Simulation summary

formula, space group, case, functional, result, experiment
RaTaSe3 (radium tantalum selenide), P63/mmc, -, r2SCAN+rVV10, net magnetization 0.0 μ_B/atom, -
NaBiF6, R-3, -, r2SCAN+rVV10, shear modulus of elasticity 11 GPa; E 29 GPa, -
Y3As2S, Immm, -, r²SCAN, bulk elastic modulus 86 GPa, -
ordered Zr0.75Ti0.25SnO3, Pm, -, r²SCAN, depth of the electron polaron state below the conduction band minimum 1.49 eV; electron self-trapping energy 0.68 eV; energy gain from electron self-localization on a metal or metalloid atom 0.68 eV, -
Ag4Bi2O5, Pnna, -, DD-r2SCANH with spin-orbit coupling, theoretical electronic band gap 3.0 eV, -
SrCu2GeS4, P3121, -, HSE, volume per atom 21 A^3/atom, SrCu2GeS4 (P32): volume 20.81 Å³/atom (diffraction)
Mo3Mn3B8, Pmm2, -, r²SCAN, ΔEf -0.4 eV/atom, -
Hf9Re4O3 (hafnium rhenium oxide), P63/mmc, -, r2SCAN+rVV10, ρ_calc 15.38 g/cm³; E_compound − E_competing phases -29 meV per atom; crystal binding energy relative to isolated atoms 7.60 eV/atom; density of states at the Fermi level 0.53 per eV per atom, -
ZrAl3-type Pd3Tl, I4/mmm, (114) surface, r²SCAN, electron work function 4.7 eV, -
La3YTi4O14 (lanthanum yttrium titanium oxide), R-3m, -, HSE, theoretical electronic band gap 4.5 eV, -
Ti4Ni2P3, Amm2, -, r²SCAN, volume per atom 13 A^3/atom, -
wurtz-stannite Li2CdSiS4, -, -, "the study of doping limits (r2SCAN, against HSE06's band edges)", "p-type Fermi-level pinning energy above the valence-band maximum 0.96 eV; upper limit of the Fermi level under n-type doping, measured down from the CBM 1.06 eV; lesser of the p-type doping limit above EV and the n-type doping limit below EC 0.96 eV", -
simple cubic barium bismuthate, -, -, r²SCAN, ρ_calc 7.83 g/cm³; E_compound − E_competing phases 28 meV per atom; crystal binding energy relative to isolated atoms 4.51 eV/atom; density of states at the Fermi level 0.16 per eV per atom, BaBiO3 (orthorhombic): density 7.88 g/cm³
Li-Rh-Bi compound LiRh2Bi, Fm-3m, (110) surface plane, the study of adsorption in HSE06 (starting from r2SCAN's structures), HSE06-calculated hydrogen adsorption energy ΔE_H -0.99 eV; ΔE_ads(CO) at the HSE06 level -2.336 eV; difference in adsorption energy (H minus CO) at the HSE06 level 1.35 eV, -
beta-yttrium disilicate, C2/m, -, r²SCAN, ρ_calc 4.00 g/cm³; E_compound − E_competing phases -23 meV per atom; crystal binding energy relative to isolated atoms 6.89 eV/atom, "density 4.02 g/cm³ (β, theoretical (X-ray) density)"
TiNb4C4 (titanium niobium carbide), C2/m, -, r²SCAN, ρ_calc 7.14 g/cm³; E_compound − E_competing phases -17 meV per atom; crystal binding energy relative to isolated atoms 7.52 eV/atom; density of states at the Fermi level 0.28 per eV per atom, -
NaInSe2 (sodium indium selenide), R-3m, -, HSE, ΔEf -0.9 eV/atom, -
V5CAs3, P63/mcm, -, GGA-PBEsol, bulk elastic modulus 193 GPa, -
Zr-Pd-Cu compound ZrPd6Cu, P4/mmm, -, r²SCAN, ΔEf -0.5 eV/atom, -
HfCuGe (hafnium copper germanide), I4/mmm, -, r²SCAN, elongation of the Wulff shape 1.06; ECS flatness 1; area-weighted mean surface energy from the Wulff construction 1.59 J/m2; E_f of a 5 nm nanoparticle -0.334 eV/atom; equilibrium crystal shape (ECS) sphericity Ψ 0.88, -
Li2RuO3 (lithium ruthenate), C2/m, (001) surface plane, r²SCAN, surface energy γ 1.1 J/m2, -
ordered ZnSe0.75S0.25, I-42m, -, r2SCAN+rVV10, area-weighted mean surface energy from the Wulff construction 0.58 J/m2; area fraction of the dominant facet family in the Wulff shape 67 %; ECS flatness 1.011; elongation of the Wulff shape 1; equilibrium crystal shape (ECS) sphericity Ψ 0.91; E_f of a 5 nm nanoparticle -0.756 eV/atom, -
Sc5Bi4Se (scandium bismuth selenide), I4/mmm, -, r2SCAN+rVV10, net magnetization 0.0 μ_B/atom, -
LaCuSe2, P21/c, -, r²SCAN, bulk elastic modulus 63 GPa, -
CaPd5Ge2 (calcium palladium germanide), Immm, (103) surface plane, r²SCAN, hydrogen adsorption energy calculated with the r²SCAN functional -0.49 eV; sulfur adsorption energy calculated with the r²SCAN functional -1.331 eV; r2SCAN-calculated ΔΔE_ads(H − S) 0.84 eV, -
Sr-Cu-Ga compound SrCu6Ga6, Immm, -, r²SCAN, bulk elastic modulus 101 GPa, -
ZnSbO2Cl, P21/c, -, HSE, theoretical minimum direct energy gap 4.39 eV, -
Mn3TeO6 (manganese orthotellurate), R-3, -, r2SCANh, theoretical minimum direct energy gap 2.27 eV; theoretical band gap including spin-orbit coupling 2.28 eV; ρ_calc 5.38 g/cm³; E_compound − E_competing phases 43 meV per atom, "band gap 2.6 eV (powder, UV-vis diffuse reflectance), density 5.31 g/cm³ (Mg3TeO6 type, X-ray density)"
HgZn2Te3 (mercury zinc telluride), Cc, -, "HSE06 with spin-orbit coupling where it matters, at 300 K", HSE06 density-of-states hole mass mdh 0.59 m_0, -
Ce3PI3, I4132, -, r²SCAN, ΔEf -1.6 eV/atom, -
YSb3S6, P21/m, -, an optimally tuned hybrid with spin-orbit coupling, theoretical electronic band gap 1.6 eV, -
Mn2VO5 (manganese vanadium oxide), Pnma, -, r2SCAN+U, ρ_calc 4.06 g/cm³; E_compound − E_competing phases 36 meV per atom, -